Bi₂TeS₂ (#160) was studied in r2SCAN+D4, where its volume equals 29.1 Å³/atom. Within r2SCAN+rVV10, Pd2Cu5 (Cmmm) is found to have a volume of 12.4 Å³/atom. Sr₂CrWO₆ (#12) was studied in r2SCAN+U, where its volume equals 12.1 Å³/atom. Within r2SCAN+rVV10, Ti3CrCo2 (Cmmm) (no spin) is found to have a volume of 12.9 Å³/atom. MnCo₅Ga₂ (#123) was studied in r2SCAN, where its volume equals 11.6 Å³/atom. Within r2SCAN, AgCuZnSiTe₄ (#82) is found to have a volume of 28.2 Å³/atom. Within r2SCAN+U, Cu2MgV2O8 (P-1) is found to have a volume of 12.0 Å³/atom. In experiments on Cu2MgV2O8 (P21/c), the volume is 11.92 Å³/atom (diffraction). Within r2SCAN+rVV10, MoGa₃₁Sb₂₄As₈ (#8) is found to have a volume of 26.9 Å³/atom. Within r2SCAN, Y₄RhGa₃ (#25) is found to have a volume of 23.2 Å³/atom. Within r2SCAN+rVV10, NdGaGe₂O₇ (#14) is found to have a volume of 12.3 Å³/atom. In experiments on it, the volume is 12.31 Å³/atom (diffraction). Nb₁₂Al₃C₈ (#193) was studied in r2SCAN, where its volume equals 13.4 Å³/atom. Within r2SCAN, Lu₃P₂S (#164) is found to have a volume of 20.5 Å³/atom. Within r2SCAN, Cu₂₄Al₅ (#217) is found to have a volume of 12.1 Å³/atom. Be3As2 (I41/acd) (no spin) was studied in r2SCAN+rVV10, where its volume equals 14.8 Å³/atom. Ba2NiIr (R3m) was studied in r2SCAN, where its volume equals 34.1 Å³/atom. Within r2SCAN+rVV10, Mg5Te4S (I-4) is found to have a volume of 30.9 Å³/atom. Zn₅In₂S₈ (#119) was studied in r2SCAN, where its volume equals 21.6 Å³/atom. Within r2SCAN, ScTi₂N₂ (#71) is found to have a volume of 12.3 Å³/atom. Within r2SCAN, BaMgSn₂ (#62) is found to have a volume of 31.8 Å³/atom. Within r2SCAN, Ni₆Cd₂CN (#123) is found to have a volume of 11.2 Å³/atom. Within r2SCAN+U, ScMoO₄ (#60) is found to have a volume of 11.5 Å³/atom. Within r2SCAN, Cs₃MgF₅ (#123) is found to have a volume of 20.4 Å³/atom. Within r2SCAN, Co₁₄Al (#136) is found to have a volume of 11.0 Å³/atom. Mn₂Ni (#62) was studied in r2SCAN, where its volume equals 12.9 Å³/atom. Within r2SCAN, K₃BiO₄ (#13) is found to have a volume of 17.3 Å³/atom. Measurements on K3BiO4 (P-1) find a volume of 18.71 Å³/atom (diffraction). Sr₂CoRu₃Si₄ (#115) was studied in r2SCAN, where its volume equals 17.9 Å³/atom. Within r2SCAN, L12 Ni₃Pt is found to have a volume of 11.9 Å³/atom. Sc₄Ni₃Ru (#123) was studied in r2SCAN, where its volume equals 15.8 Å³/atom. Ag₂CdSnSe₂S₂ (#7) was studied in r2SCAN+rVV10, where its volume equals 25.8 Å³/atom. Within r2SCAN+U, SrBiFeTiO6 (P21) is found to have a volume of 12.2 Å³/atom. potassium calcium carbonate fluoride (#187) was studied in r2SCAN+rVV10, where its volume equals 14.0 Å³/atom. As measured, it has a volume of 14.34 Å³/atom (295 K, diffraction). Cd₂PbAs₄ (#62) was studied in r2SCAN, where its volume equals 27.1 Å³/atom.